First-principles data

According to DFT (PBE), K5AuCO in R3m has a theoretical E_gap of 0.00 eV.
At the DFT (PBE) level, ordered Hg0.5Zn0.5S in R3m, no. 160 shows a bulk elastic modulus of 58 GPa.
At the PBE+U level, potassium sodium manganese oxide (KNa2Mn2O4) in Cmcm, no. 63 shows a mean atomic volume of 15.9 Å^3/atom.
According to DFT (PBE), tantalum niobium selenide (TaNbSe5) in Pm, no. 6 (on the lattice of TaNbS5) has an average distance from each atom to its closest neighbor of 2.441 Å and an avg. 1NN shell distance (Se site) of 2.506 Å.
According to r2SCAN meta-GGA, ordered InP0.75Sb0.25 in R3m, no. 160 has a mean atomic volume of 28.0 Å^3/atom.
According to DFT-LDA, L12 Pt3Cu (+1.2% shear strain between [110] and [001]) (remark: doubtful) has a ⟨vF⟩ of 4.160 10⁵ m/s and a shear stress component of 1.484 GPa.
According to DFT (PBE), hexagonal NiSe has a density of electronic states g(E) within roughly 0.2 eV on either side of the Fermi level of 0.630 states/eV per atom and a ⟨vF⟩ of 4.150 10⁵ m/s.
At the PET-OMAD-S (machine-learned potential) level, the Ta-Mo compound Ta2Mo in P-3m1, no. 164 shows a mean atomic volume of 16.8 Å^3/atom.
At the r2SCAN meta-GGA level, MnCdSeTe in Cm, no. 8 shows a magnetic moment per atom of 0.00 μB per atom.
At the DFT (PBE) level, barium lead tin oxide (Ba4PbSn5O15) in P4/mmm, no. 123 (+1% biaxial strain in the (001) plane) shows an average electron effective mass of 0.15 mₑ.
In the lab, CdS (F-43m) shows a band gap of 2.4 eV (zincblende, 300 K, direct). According to PBE0, cubic CdS in F-43m, no. 216 has a theoretical E_gap of 2.61 eV.
At the PET-MAD-S 1.6 (machine-learned potential) level, ordered GaP0.75As0.25 in P3m1, no. 156 shows a ΔHf of -0.48 eV/atom.
In experiments on W0.5Mo0.5Se2 (monolayer, P63/mmc), the optical gap is 1.65 eV (monolayer, 12 K, photoluminescence). At the PBEsol0 level, ordered W0.5Mo0.5Se2 in P-6m2, no. 187 (-0.8% biaxial strain in the (0001) plane) shows a theoretical E_gap of 2.06 eV.
According to DFT (PBEsol), the Fe-Pt-Ni compound Fe2PtNi in P4mm, no. 99 (+2% uniaxial strain along [001]) has a lattice parameter along the a axis of 2.593 Å, a c-axis lattice parameter of 21.88 Å, a calculated density of 12.37 g/cm^3, an average distance from each atom to its closest neighbor of 2.533 Å, a shortest Fe–neighbor distance in the first coordination shell of 2.500 Å and a largest Fe–ligand distance in the first coordination shell of 2.673 Å.
According to HSE06@PBE, ordered Na1.5Li1.5Bi in P3m1, no. 156 (on the lattice of Na3Li3Sb2) has a theoretical lowest direct bandgap of 0.756 eV.
Experiment gives unstrained V2LiO4 (Fd-3m) a volume of 10.00 Å³/atom (295 K, diffraction). According to CHGNet 0.3.0 (machine-learned potential), V2LiO4 spinel (-0.75% biaxial strain in the (001) plane) has a mean atomic volume of 10.7 Å^3/atom.
According to DFT (PBEsol), Ge3N4 in P31c has an average electron effective mass of 0.25 mₑ.
According to PET-OMAD-S (machine-learned potential), VKSO6 in P212121, no. 19 (+3.6% shear strain between [100] and [010]) has a strain-induced change in total energy of 0.732 meV atom⁻¹ and a shear stress component of 0.452 GPa.
At the r2SCAN meta-GGA level, diamond-cubic Ge shows a theoretical lowest direct bandgap of 0.308 eV.
At the PBE+U level, potassium cadmium cobalt fluoride (K2CdCoF6) in C2, no. 5 shows a ΔHf of -2.67 eV/atom.
According to DFT (PBE), zirconium niobium oxide (ZrNbO4) in P4/mmm, no. 123 (+2.4% uniaxial strain along [001]) has a mean atomic volume of 10.9 Å^3/atom.
According to DFT (PBE), GaSrGeH in P3m1, no. 156 (+2% biaxial strain in the (10-10) plane, other dimensions held) (remark: without LO-TO splitting) has an ω_max(Γ) of 1064 cm⁻¹.
According to PW91, a freestanding sheet of BiSbSeTe2 has a CBM depth below vacuum of 4.31 eV.
At the HSE06@PBE level, yttrium aluminum oxide (Y3AlO6) in Cm, no. 8 shows a theoretical lowest direct bandgap of 5.004 eV.
At the DFT (PBE) level, Te2SO9 in Cmmm, no. 65 (at 4 GPa) shows a lattice parameter along the a axis of 7.044 Å, a b lattice parameter of 11.89 Å, a c-axis lattice parameter of 3.759 Å, a calculated density of 4.548 g/cm^3, an average distance from each atom to its closest neighbor of 1.786 Å and a shortest Te–neighbor distance in the first coordination shell of 1.879 Å.
According to DFT (PBEsol), tungsten molybdenum nitride (W2MoN3) in Amm2, no. 38 (+1% biaxial strain in the (001) plane) has a mean atomic volume of 10.2 Å^3/atom.
At the r²SCAN+rVV10 level, Mg2CuZnO4 in P4/mmm shows a density of electronic states g(E) within roughly 0.2 eV on either side of the Fermi level of 0.175 states/eV per atom.
According to DFT-LDA, Pb2Si2CGe3 in Cmm2 has a ΔHf of 0.44 eV/atom.
According to DFT (PBE), ordered MnSe0.75Te0.25 in Pmm2, no. 25 has a lattice parameter along the a axis of 3.856 Å, a b lattice parameter of 6.229 Å, a c-axis lattice parameter of 6.687 Å, a calculated density of 6.040 g/cm^3, an average distance from each atom to its closest neighbor of 2.674 Å and a shortest Mn–neighbor distance in the first coordination shell of 2.636 Å.
At the r2SCAN meta-GGA level, cadmium magnesium antimonide (CdMg2Sb2) in P-3m1, no. 164 shows a density of electronic states g(E) within roughly 0.2 eV on either side of the Fermi level of 0.098 states/eV per atom.
At the PET-OMat-S (machine-learned potential) level, Mn2AlAs3 in P-6m2 shows a ΔHf of -0.14 eV/atom.
According to PET-OMat-S (machine-learned potential), manganese iridium tin silicide (Mn2Ir2SnSi) in Pmn21, no. 31 (-1% biaxial strain in the (001) plane) has a mean atomic volume of 15.3 Å^3/atom.